Calculated properties

(010) CdHgZnTe₃ surface (Imm2), 6.7 Å thick by HSE06@PBE → calculated minimum direct band gap 1.870 eV
(100) magnesium metagermanate surface (C2/m), 12.4 Å thick by revPBE → calculated minimum direct band gap 3.230 eV; vs experimental value: bulk MgGeO3 (Pbca): optical gap 5.68 eV (polycrystal, 295 K, diffuse reflectance)
MoO3-II (P21/m), sheet, 1 layer by PBE0@PBE → calculated minimum direct band gap 4.829 eV; vs experimental value: MoO3 (orthorhombic alpha-MoO3, Pnma): smallest direct gap 3.2 eV (nanostructure, diffuse reflectance spectroscopy)
(010) GeSiO₄ surface (Pc), 21.2 Å thick by PBE0@PBE → calculated minimum direct band gap 5.658 eV
(001) gamma-lithium aluminium oxide surface, 6.3 Å thick by HSE06@PBE → calculated minimum direct band gap 5.466 eV
(112̄0) Ga₂Al₃Sb₅ surface (Cm), 8.7 Å thick by LDA → calculated minimum direct band gap 1.164 eV
(112̄0) GeSi₃ surface (R3m), H-terminated 3.9 Å slab by AM05 → calculated minimum direct band gap 2.090 eV
SnGeS₄ (P2/m), 2D sheet, 3-layer by PBE0@PBE → calculated minimum direct band gap 2.517 eV
rutile ZnF2 (P42/mnm), (001) surface, 6.3 Å film by GGA-PBEsol → calculated minimum direct band gap 3.869 eV; vs experimental value: bulk ZnF2 (P42/mnm): band gap 7.0 eV
(110) diamond-cubic germanium surface, H-terminated 10.1 Å slab by GGA-PBEsol → calculated minimum direct band gap 1.009 eV
(112̄0) K₂PtSi₂ surface (P3̄m1), 11.5 Å thick by HSE (remark: doubtful: the cells may differ in a second way, such as a distortion that only some of them made, so their differences needn't come from the stated change) → calculated minimum direct band gap 0.211 eV
(010) GeSiN₂O surface (Cm), 8.9 Å thick by HSEsol → calculated minimum direct band gap 3.453 eV
(112̄0) HgZn₄Se₃Te₂ surface (R3m), 6.2 Å thick by r²SCAN → calculated minimum direct band gap 1.872 eV
(112̄0) PbSnSTe surface (R3m), 4.3 Å thick by HSE → calculated minimum direct band gap 1.881 eV
(110) zinc-blende aluminum monophosphide surface, 17.4 Å thick by HSE03 → calculated minimum direct band gap 2.099 eV; vs experimental value: bulk AlP (zincblende, F-43m): smallest direct gap 3.63 eV (at zone centre, extrapolated to 0 K)
Pb3Sn2SSe4 (R3m) by HSE → calculated minimum direct band gap 0.402 eV
AuSe, (010) film, about 8 Å thick by r²SCAN (remark: doubtful: the gap is so narrow that the bands may be crossed or inverted) → calculated minimum direct band gap 0.147 eV
α-CsCl (Pm-3m), (110) surface, 23.0 Å film by HSE06@PBE → calculated minimum direct band gap 5.696 eV; vs experimental value: bulk CsCl (Pm-3m): band gap 8.3 eV
(001) strontium zirconium trioxide surface (Pnma), 11.5 Å thick by r²SCAN → calculated minimum direct band gap 4.246 eV
(100) Ga₂AlP₂Sb surface (I4̄m2), 6.1 Å thick by r2SCAN+D3(BJ) (remark: doubtful: the gap is so narrow that the bands may be crossed or inverted) → calculated minimum direct band gap 0.757 eV
chalcopyrite LiInTe2 (I-42d), (110) surface, 9.2 Å film by HSE06@PBE → calculated minimum direct band gap 2.382 eV; vs experimental value: bulk LiInTe2 (chalcopyrite, I-42d): band gap 1.46 eV
germanium(II) telluride (Ibam), 2D sheet, 1 layer thick by HSE06@PBE → calculated minimum direct band gap 0.981 eV
(112̄0) GaAlN₂ surface (P3m1), 4.7 Å thick by GGA-PBE → calculated minimum direct band gap 1.651 eV
Sn₃SSe₅ (Cm), 2D sheet, 1 layer thick by LDA → calculated minimum direct band gap 0.739 eV; vs experimental value: bulk Sn3SSe5 (alloy, P-3m1): optical gap 1.41 eV (300 K, piezoreflectance)